Calculated properties

DFT-r2SCAN predicts that LaLi2BiS4 in P2/m, no. 10 has a mean Li-site bond distance (CN = 6) of 2.777 Å.
PBEsol+DMFT predicts that Rb2PdPtO4 in Amm2, no. 38 has a largest persistent d-electron local moment in the paramagnet of 0.073 Bohr magnetons, a highest instantaneous on-site magnetic moment of the d electrons of 0.907 Bohr magnetons and a quasiparticle mass enhancement of 1.008.
SCAN+rVV10 predicts that Y2Ni8SiGe in Immm, no. 71 has a near-Fermi-level density of states (DOS, window half-width ≈ 0.4 eV) of 0.626 states/eV per atom.
MVS predicts that Bi2OS2 in P4/nmm, no. 129 has a calculated bandgap energy of 1.26 eV. Experiment gives it a band gap of 0.99 eV (tetragonal layered, CeOBiS2 type, powder, diffuse reflectance).
SevenNet-l3i5 (machine-learned potential) predicts that PtAu4 in Immm, no. 71 has a volume per atom of 17.5 Å^3/atom.
TPSS predicts that Ba3Sr5Ti8O24 in P4/mmm, no. 123 ((110) biaxial strain, ε = +3%) has a calculated bandgap energy of 1.86 eV.
DFT-r2SCAN predicts that TaAgGa2 in P4/mmm, no. 123 has an incompressibility of 145 GPa.
HSE06+D3(BJ) gives BaSbSe2F in P21/c, no. 14 a calculated bandgap energy of 1.95 eV.
DFT-r2SCAN gives Y2GeC in P63/mmc, no. 194 a near-Fermi-level density of states (DOS, window half-width ≈ 0.2 eV) of 0.194 states/eV per atom, an isotropic shear modulus μ (Hill approximation) of 59.37 GPa, a modulus of elasticity (Hill average) of 145.6 GPa, a stiffness matrix element C11 of 164.9 GPa, a stiffness matrix element C12 of 55.74 GPa and a stiffness matrix element C13 of 41.67 GPa.
DFT-HSE06 gives Pb4Ga4GeS12 in P-421c, no. 114 ((001) biaxial strain, ε = +2.4%) a unit cell dimension a of 13.15 Å, a c of 6.160 Å, a crystal density of 4.881 g/cm^3, an average nearest-neighbor distance of 2.375 Å, a minimum first-shell distance around Pb of 2.800 Å and a longest Pb–X distance (X = first-shell neighbor) of 3.749 Å. Experiment gives unstrained Pb4Ga4GeS12 (P-421c) a = 12.673, c = 6.128 Å (293 K, diffraction). Experiment gives unstrained Pb4Ga4GeS12 (tetragonal, P-421c) a density of 5.281 g/cm³ (calculated from X-ray cell).
HSE12s predicts that Sc3Au2Ga in P4/mmm, no. 123 has a near-Fermi-level density of states (DOS, window half-width ≈ 0.2 eV) of 0.403 states/eV per atom.
DFT-PBEsol gives B4P2NSb in P3m1, no. 156 a reflectivity at 589 nm of 22.89 %, a n at 589 nm of 2.785, a k (589 nm) of 0.347, a n at 193 nm of 2.641 and a k (193 nm) of 3.286.
DFT-PBEsol gives güggenite (MgCu2O3) (shear strain of +2.25% between the [001] and [010] directions) a near-Fermi-level density of states (DOS, window half-width ≈ 0.4 eV) of 0.358 states/eV per atom, an energy relative to the unstrained structure of 0.532 meV/atom and a σ_shear of 0.767 GPa.
PET-OMat-S (machine-learned potential) gives Na2ScRuO6 in P4/mmm, no. 123 (P4/mmm atomic arrangement with 67% mixed pairs) an energy relative to the ordered Fm-3m structure of 60.75 meV/atom.
mBEEF predicts that HfIrSn in Pnma has a volume per atom of 18.8 Å^3/atom.
DFT (LDA) gives AuAsF4 in Pmn21, no. 31 a calculated bandgap energy of 0.00 eV.
DFT-PBEsol predicts that Sc5Ag4Sn in P4/mmm, no. 123 has a volume per atom of 19.9 Å^3/atom.
DFT-r2SCAN predicts that RbAlSbH in P63mc, no. 186 has a m_h* (harmonic average over directions) of 0.279 m₀, an isotropic shear modulus μ (Hill approximation) of 18.97 GPa, a modulus of elasticity (Hill average) of 46.65 GPa, a stiffness matrix element C11 of 65.24 GPa and a stiffness matrix element C12 of 23.65 GPa.
PET-OMat-S (machine-learned potential) predicts that Zr3Sc3Rh4In6 in Amm2 (at 16 GPa) has a volume per atom of 17.9 Å^3/atom.
r2SCAN+rVV10 predicts that PtNb2S6 in C2/m (at 2 GPa) has a near-Fermi-level density of states (DOS, window half-width ≈ 0.2 eV) of 0.150 states/eV per atom.
DFT-r2SCAN gives MgZnPbMnO6 in R3, no. 146 a total magnetic moment per atom of 0.30 μ_B/atom.
DFT (LDA) gives InScO3 in R3m, no. 160 a calculated bandgap energy of 2.17 eV.
SevenNet-l3i5 (machine-learned potential) gives Ba2ZrSnO6 in P4/mmm, no. 123 an isotropic shear modulus μ (Hill approximation) of 88.75 GPa, a modulus of elasticity (Hill average) of 221.7 GPa, a Poisson's ratio ν_H in the Hill approximation of 0.249, a polycrystalline longitudinal sound velocity of 6.432 km/s, an aggregate shear-wave velocity V_S of 3.719 km/s and a θ_D^el of 498.1 K.
DFT-HSE06 gives Be2Zn3Se3Te2 in R3m, no. 160 a calculated smallest direct gap of 1.900 eV.
MACE-MPA-0 (machine-learned potential) gives Sc5Co4Pd in P4/mmm, no. 123 a formation energy from the elements of -0.47 eV per atom.
r2SCAN+D3(BJ) gives C2N4O4Te3 in C2/c, no. 15 (+2.4% uniaxial deformation along [010], cell otherwise fixed) (remark: doubtful: the cell isn't fully relaxed) a calculated bandgap energy of 0.76 eV.
DFT (LDA) gives cubic potassium niobate (uniaxially strained by +0.5% along [001]) a calculated smallest direct gap of 2.184 eV.
vdW-DF-cx gives IrPd2AgO6 in R3, no. 146 (remark: doubtful: it includes the strain energy of another functional's geometry) a formation energy from the elements of -0.60 eV per atom.
SG4 predicts that Sc2GeO5 in C2/c, no. 15 (+2% uniaxial deformation along [010], cell otherwise fixed) has an energy relative to the unstrained structure of 3.411 meV/atom and a stress along the uniaxial loading direction (positive for tension) of 4.662 GPa.
rVV10 predicts that C16H10HgN4S4 in C2, no. 5 ((001) biaxial strain, ε = -0.8%) has an energy relative to the unstrained structure of 0.009 meV/atom and a ⟨σ_∥⟩ (tension positive) of -0.209 GPa.
DFT-HSE06 gives Sc2InS in R-3m, no. 166 (uniaxially strained by +1.5% along [1-100]) a near-Fermi-level density of states (DOS, window half-width ≈ 0.2 eV) of 0.375 states/eV per atom, an average electron speed at the Fermi level of 4.810 10⁵ m/s, an energy relative to the unstrained structure of 1.461 meV/atom and a stress along the uniaxial loading direction (positive for tension) of 1.567 GPa.
r2SCAN+rVV10 predicts that Mn6S4SeTe in Cm, no. 8 (remark: not the ground state; doubtful: it includes the strain energy of another functional's geometry) has a formation energy from the elements of -0.93 eV per atom.